elpasolite Cs₂KBiF₆
functional: HSE06
ε_inf: 2.20
lowest optical phonon frequency: -62 1/cm
highest vibrational frequency: 459 1/cm

monoclinic TeO₂ (P2₁/c, monoclinic)
functional: r²SCAN
ε_inf: 4.79
experiment: TeO2 (alpha, tetragonal paratellurite, P41212): electronic permittivity = 5.38 (single crystal, along c, 300 K, FT-IR reflectance)

cristobalite-type BPO₄
functional: r²SCAN
ε_inf: 2.56
experiment: electronic permittivity = 2.7 (tetragonal I-4, single crystal, in the basal plane, 300 K, FTIR reflectivity)

CsBiF6 (R-3)
functional: r²SCAN
ε_inf: 2.22
lowest optical phonon frequency ω_opt(Γ): 64 1/cm
highest zone-centre phonon wavenumber with the longitudinal-optical (LO) correction: 575 1/cm

K2BC3N3 (Fdd2)
functional: r²SCAN
ε_inf: 2.88

rhombohedral CsLaW₂O₈ (R3̄, rhombohedral)
functional: r²SCAN
ε_inf: 2.95
lowest optical phonon frequency ω_opt(Γ): 29 1/cm
highest zone-centre phonon wavenumber with the longitudinal-optical (LO) correction: 980 1/cm

LiTcO4 (Fd-3m)
functional: r²SCAN
ε_inf: 2.88
lowest optical phonon frequency: 95 1/cm
highest zone-centre phonon wavenumber with the longitudinal-optical (LO) correction: 993 1/cm
in-phase vibration frequency of Li and its periodic replicas: 317 1/cm

HgCd2S3 (P3m1)
functional: r²SCAN
ε_inf: 6.34

monoclinic CuF₂
functional: PBEsol+U
ε_inf: 2.89
lowest optical phonon frequency: 64 1/cm
highest zone-centre phonon wavenumber with the longitudinal-optical (LO) correction: 584 1/cm
total hyperbolic bandwidth: 277 1/cm
lowest polar transverse optical phonon frequency ω_TO: 127 1/cm

orthorhombic KBeF₃ (Pnma, orthorhombic)
functional: r²SCAN
ε_inf: 1.84

rhombohedral RbNaPb₂Te₃ (R3m, rhombohedral)
functional: r²SCAN
ε_inf: 9.32
lowest optical phonon frequency ω_opt(Γ): 27 1/cm
highest zone-centre phonon wavenumber with the longitudinal-optical (LO) correction: 240 1/cm

rhombohedral Rb₂BiSbTe₄ (R3̄m, rhombohedral)
functional: r²SCAN
ε_inf: 10.68

Na2CaB2O5 (C2)
functional: r²SCAN
ε_inf: 2.52
lowest optical phonon frequency ω_opt(Γ): 97 1/cm
highest zone-centre phonon wavenumber with the longitudinal-optical (LO) correction: 1463 1/cm

Ba2B6O9(OH)4 (P21)
functional: r²SCAN
ε_inf: 2.74
lowest optical phonon frequency ω_opt(Γ): 54 1/cm
highest zone-centre phonon wavenumber with the longitudinal-optical (LO) correction: 3699 1/cm

bütschliite K₂Ca(CO₃)₂
functional: r²SCAN
ε_inf: 2.47
lowest optical phonon frequency: 69 1/cm
highest zone-centre phonon wavenumber with the longitudinal-optical (LO) correction: 1558 1/cm
polar coupling factor 1/ε(∞) − 1/ε(0): 0.252

hexagonal Sm₃AuSnS₇ (P6₃, hexagonal)
functional: r²SCAN
ε_inf: 7.44
lowest optical phonon frequency ω_opt(Γ): 44 1/cm
highest zone-centre phonon wavenumber with the longitudinal-optical (LO) correction: 401 1/cm
mean infrared-active phonon frequency: 116 1/cm

monoclinic PtPS (P2₁/c, monoclinic)
functional: r²SCAN
ε_inf: 12.45
lowest optical phonon frequency ω_opt(Γ): 56 1/cm
highest zone-centre phonon wavenumber with the longitudinal-optical (LO) correction: 506 1/cm
polar coupling factor 1/ε(∞) − 1/ε(0): 0.0079

cubic perovskite CsCaF₃ (Pm3̄m, cubic)
functional: r²SCAN
ε_inf: 2.27
lowest optical phonon frequency ω_opt(Γ): 95 1/cm
highest zone-centre phonon wavenumber with the longitudinal-optical (LO) correction: 454 1/cm

KAg2As (I4/mmm)
functional: r²SCAN
ε_inf: 8.62
lowest optical phonon frequency ω_opt(Γ): 33 1/cm
highest zone-centre phonon wavenumber with the longitudinal-optical (LO) correction: 233 1/cm

cubic K₂Nb₂Si₃O₁₂ (P2₁3, cubic)
functional: r²SCAN
ε_inf: 3.39
lowest optical phonon frequency: 43 1/cm
highest zone-centre phonon wavenumber with the longitudinal-optical (LO) correction: 1130 1/cm
width of the negative-permittivity region between 770 and 1250 cm⁻¹: 195 1/cm

tetragonal PbIF (P4/nmm, tetragonal)
functional: r²SCAN
ε_inf: 5.48

rhombohedral LaF₃ (R3̄c, rhombohedral)
functional: r²SCAN
ε_inf: 2.76

LuSeF (Pmmn)
functional: r²SCAN
ε_inf: 4.30

orthorhombic LaTiTaO₆ (P2₁2₁2₁, orthorhombic)
functional: r²SCAN
ε_inf: 5.16
lowest optical phonon frequency ω_opt(Γ): 56 1/cm
highest zone-centre phonon wavenumber with the longitudinal-optical (LO) correction: 857 1/cm
mean infrared-active phonon frequency: 140 1/cm